Calculated properties

When Cu1 K1 S4 Y2 (Cmcm) is calculated with r²SCAN, the ratio of bulk modulus to shear modulus is 1.66, the longitudinal speed of sound is 5.28 km/s, the speed of sound (transverse waves) is 3.05 km/s, the average sound velocity is 3.39 km/s, the Debye temperature θD is 356 K and the minimum lattice thermal conductivity is 0.79 W/(m·K).
Experimentally, MgSiO3 (R-3) has a longitudinal speed of sound of 10.01 km/s (Brillouin scattering), a transverse speed of sound of 5.89 km/s (ilmenite, 298 K, isotropic average from elastic moduli) and a Debye temperature of 943 K (ilmenite, 298 K, from elastic constants, from room-temperature elastic moduli). Experimentally, MgSiO3 (Pbca) has a mean speed of sound of 5.376 km/s (measured elastic constants). When akimotoite (MgSiO3) is calculated with r²SCAN, the ratio of bulk modulus to shear modulus is 1.58, the longitudinal speed of sound is 10.1 km/s, the speed of sound (transverse waves) is 5.94 km/s, the average sound velocity is 6.58 km/s, the Debye temperature θD is 951 K and the minimum lattice thermal conductivity is 2.9 W/(m·K).
We ran r²SCAN on As1 Cu1 Zr2 (P2_1/m) (remark: metallic, and in good metals electrons carry most of the heat) and found that its ratio of bulk modulus to shear modulus is 1.75, its longitudinal speed of sound is 5.83 km/s, its speed of sound (transverse waves) is 3.32 km/s, its average sound velocity is 3.69 km/s, its Debye temperature θD is 419 K and its minimum lattice thermal conductivity is 1.0 W/(m·K).
When F6 Hf1 In2 (P-3m1) is calculated with r²SCAN, the ratio of bulk modulus to shear modulus is 1.36, the longitudinal speed of sound is 2.28 km/s, the speed of sound (transverse waves) is 1.39 km/s, the average sound velocity is 1.54 km/s, the Debye temperature θD is 166 K and the minimum lattice thermal conductivity is 0.37 W/(m·K).
When C8H5CuN7O2 (P-1) is calculated with r2SCAN+rVV10, the ratio of bulk modulus to shear modulus is 2.42, the longitudinal speed of sound is 4.07 km/s, the speed of sound (transverse waves) is 2.10 km/s, the average sound velocity is 2.35 km/s, the Debye temperature θD is 317 K and the minimum lattice thermal conductivity is 0.94 W/(m·K).
When Lu3 O24 Y13 (C2) is calculated with r²SCAN, the ratio of bulk modulus to shear modulus is 2.25, the longitudinal speed of sound is 6.45 km/s, the speed of sound (transverse waves) is 3.41 km/s, the average sound velocity is 3.81 km/s, the Debye temperature θD is 463 K and the minimum lattice thermal conductivity is 1.2 W/(m·K).
We ran r2SCAN+rVV10 on C6H4KN3O3S (P212121) and found that its ratio of bulk modulus to shear modulus is 1.94, its longitudinal speed of sound is 4.27 km/s, its speed of sound (transverse waves) is 2.36 km/s, its average sound velocity is 2.63 km/s, its Debye temperature θD is 350 K and its minimum lattice thermal conductivity is 1.0 W/(m·K).
When BaGe7P12 (R-3) is calculated with r²SCAN, the ratio of bulk modulus to shear modulus is 1.33, the longitudinal speed of sound is 5.10 km/s, the speed of sound (transverse waves) is 3.12 km/s, the average sound velocity is 3.44 km/s, the Debye temperature θD is 367 K and the minimum lattice thermal conductivity is 0.81 W/(m·K).